Simulation summary

Task: estimate the PBE0 result for CdZnSSe [P3m1].
Answer: calculated smallest direct gap 2.046 eV
In experiments on Cd0.5Zn0.5S0.5Se0.5 (wurtzite, P63mc), the band gap is 2.45 eV (film, 300 K, optical transmission).

Task: estimate the r²SCAN result for Cu4Co6SO12 [Fmm2].
Answer: calculated E_CBM − E_VBM over the mesh k-points only (may exceed the true Eg, taken as 0 if below 0.1 eV) 0.00 eV

Task: estimate the PBE result for WTaCSi [R3m].
Answer: atomic volume 13.7 Å³ per atom

Q: What does HSE06 give for HfGeSi4O12 [C2] (at 6 GPa)?
A: The calculated smallest direct gap is 6.559 eV.

Task: estimate the rev-vdW-DF2 result for Ru [Im-3m].
Answer: DOS within ~0.2 eV of EF 1.961 states/eV per atom and average band velocity magnitude at EF 3.687 10⁵ m/s

Task: estimate the CHGNet 0.3.0 (machine-learned potential) result for NbAl5 [P6322].
Answer: atomic volume 16.1 Å³ per atom

Q: What does PBE give for KInSe2 [I-42d] (-2% isotropic strain within the (001) plane)?
A: The atomic volume is 34.7 Å³ per atom.
In experiments on unstrained KInSe2 (C2/c), the volume is 31.17 Å³/atom (diffraction).

Q: What does PBE+D3(BJ) give for Ga6TeSe2S3 [Cm]?
A: The E_f is -0.58 eV/atom.

Q: What does MS2 give for Pb3Hf2TiO9 [P4/mmm] (under 4 GPa pressure)?
A: The atomic volume is 13.0 Å³ per atom.

Q: What does MACE-MPA-0 (machine-learned potential) give for Sr2TiSnO6 [P4/mmm]?
A: The bulk modulus B is 155 GPa.

Q: What does rVV10 give for SnS2 [Ibam]?
A: The atomic volume is 29.2 Å³ per atom.

Q: What does PBEsol give for LaYO3 [P3m1] (-1.2% isotropic strain within the (0001) plane)?
A: The calculated smallest direct gap is 4.399 eV.

Q: What does PW91 give for Cs2AgGaCl6 [P-3m1] (uniaxial strain ε = +0.8% along [0001])?
A: The electron effective mass m* is 0.76 mₑ.

Task: estimate the r²SCAN result for SnFeGe [Ima2] ((100)-layered antiferromagnetic order).
Answer: net spin moment 0.00 μ_B/atom

Q: What does PBE give for NbCoPb [F-43m] (remark: without LO-TO splitting)?
A: The highest phonon wavenumber at q = 0 (without LO–TO splitting) is 232 cm-1.

Task: estimate the PBE+D3(BJ) result for TiSiS2 [Pmm2] (uniaxial strain ε = +0.5% along [100]).
Answer: longest Ti bond length in the first coordination shell 2.519 Å and strain averaged over the two transverse directions -0.139 %

Task: estimate the PBE result for CaPbTi2O6 [P4mm] (uniaxial strain ε = +0.75% along [110]).
Answer: a-axis length 5.396 Å, lattice parameter c 4.609 Å, calculated density 5.433 g cm⁻³, mean nearest-neighbor separation 1.977 Å, minimum first-shell coordination distance d_min of Pb 2.488 Å and longest Pb bond length in the first coordination shell 2.804 Å

Q: What does GFN1-xTB (tight binding) give for HfTi5N6 [P2/m] (remark: without LO-TO splitting)?
A: The highest phonon wavenumber at q = 0 (without LO–TO splitting) is 454 cm-1.

Q: What does HSE06@PBE give for W2S3Te [P3m1]?
A: The calculated smallest direct gap is 1.637 eV.

Task: estimate the HSE06@PBE result for Mo2Se3Te [P3m1] (+2.4% equibiaxial strain in (0001), other strain components zero).
Answer: calculated smallest direct gap 1.140 eV
Experimentally, Mo2Se3Te (alloy, P63/mmc) has an optical gap of 1.42 eV (1 layer, photoluminescence peak).

Task: estimate the PBEsol result for Y2Mn2O7 [Fd-3m].
Answer: net spin moment 0.55 μ_B/atom
In experiments on it, the saturation moment per atom is 0.4818 μB (powder, 5 K, magnetization versus field).

Task: estimate the PBE result for Ca2Sb [I4/mmm].
Answer: atomic volume 32.0 Å³ per atom
As measured, Ca2Sb (I4mm) has a volume of 30.04 Å³/atom (diffraction).

Task: estimate the PBEsol result for CaMnCoP2 [I-4m2].
Answer: atomic volume 14.1 Å³ per atom

Task: estimate the LDA result for PdIrSi2 [Pmm2].
Answer: DOS within ~0.4 eV of EF 0.296 states/eV per atom

Q: What does rev-vdW-DF2 give for Ga2PBr [P3m1]?
A: The DOS within ~0.4 eV of EF is 0.144 states/eV per atom.

Q: What does PBEsol give for Ba2CaOsO6 [Fm-3m] (at 3 GPa)?
A: The calculated energy gap is 0.00 eV.

Task: estimate the PBEsol result for Li4Zr2SiGeO10 [P-4m2].
Answer: E_f -2.65 eV/atom

Q: What does PBE give for HfMgZn4 [Pmma] (+1.5% isotropic strain within the (001) plane)?
A: The a-axis length is 5.337 Å, the b is 5.263 Å, the lattice parameter c is 7.223 Å, the calculated density is 7.600 g cm⁻³, the mean nearest-neighbor separation is 2.719 Å and the minimum first-shell coordination distance d_min of Hf is 2.936 Å.

Task: estimate the HSE06 result for CaCdGeP2 [P63mc] (uniaxial strain ε = +1% along [11-20]).
Answer: calculated energy gap 0.38 eV

Task: estimate the PBEsol result for Cd2CuO3 [Immm] (+0.5% isotropic strain within the (100) plane).
Answer: a-axis length 3.147 Å, b 3.780 Å, lattice parameter c 12.19 Å, calculated density 7.704 g cm⁻³, mean nearest-neighbor separation 2.042 Å and minimum first-shell coordination distance d_min of Cu 1.890 Å

Q: What does r²SCAN give for Sn4S5Se3 [R3m] (uniaxial strain ε = -2.25% along [1-100])?
A: The atomic volume is 24.7 Å³ per atom.

Q: What does HSE06 give for a sheet of AlGaCdS4 (on the lattice of AlGaMgS4)?
A: The calculated energy gap is 0.00 eV.